Calculated properties

B3LYP predicts that half-Heusler HfCoSb (space group F-43m) has a calculated band-gap energy of 1.88 eV.

QSGW gives monoclinic HfO2 (space group P2_1/c, No. 14) (at the r2SCAN geometry) a calculated band-gap energy of 7.41 eV. When it is measured, the band gap is 6.0 eV (monoclinic, approximate).

HSE06+D3 gives hexagonal HoMnO3 (space group P6_3cm, No. 185) (remark: 4f levels left out) a calculated band-gap energy of 2.71 eV. Measurements on it find an optical gap of 1.35 eV (powder, absorption edge).

rVV10 gives strontianite (SrCO3) (space group Pnma, No. 62) a calculated band-gap energy of 4.33 eV.

mTASK gives perovskite PrScO3 (at the r2SCAN geometry) (remark: 4f levels left out) a calculated band-gap energy of 5.88 eV. Experiment gives it a band gap of 4.74 eV.

BEEF-vdW predicts that topaz-OH (Al2SiO4(OH)2) (space group Pnma, No. 62) has a calculated band-gap energy of 5.45 eV.

evGW0 gives orthorhombic SiP (space group Cmc21) (on the r2SCAN+rVV10 structure) a calculated band-gap energy of 2.18 eV. Measurements on it find a band gap of 1.71 eV.

PBE0 predicts that enargite-type Cu3PS4 (at the r2SCAN geometry) has a calculated band-gap energy of 2.95 eV.

LC-ωPBE gives Nd3Ga3Ge2O10S3 (space group P-62c, No. 190) (at the r2SCAN geometry) (remark: 4f levels left out) a calculated band-gap energy of 9.93 eV.

r2SCAN0 gives aeschynite-type CaTa2O6 a calculated band-gap energy of 6.27 eV. In experiments on CaTa2O6 (phase not stated), the band gap is 4.0 eV.

LC-ωPBE gives pyrite-type RuS2 (space group Pa-3) (on the r2SCAN structure) a calculated band-gap energy of 6.64 eV. Measurements on it find a band gap of 1.3 eV (single crystal, optical).

HSE06 predicts that CsHoZnTe3 (space group Cmcm, No. 63) (r2SCAN+rVV10 optimized structure) (remark: 4f levels left out) has a calculated band-gap energy of 2.07 eV. In the lab, it shows a band gap of 2.12 eV (orthorhombic, approximate).

HSE06 gives Zn2PN3 (space group Cmc21) a calculated band-gap energy of 4.15 eV. Experimentally, it has a band gap of 4.2 eV (powder, N K-edge X-ray emission and absorption spectroscopy).

PBE0 gives Pb3(B3O7)(NO3) (space group Pnma, No. 62) (at the r2SCAN geometry) a calculated band-gap energy of 5.23 eV.

DD-RSH-CAM with spin-orbit coupling gives Cs2CuNbSe4 (space group Fddd, No. 70) (r2SCAN+rVV10 optimized structure) a calculated band-gap energy of 3.37 eV.

r2SCANh gives yellow-phase CsSnI3 (r2SCAN+rVV10 optimized structure) a calculated band-gap energy of 2.79 eV.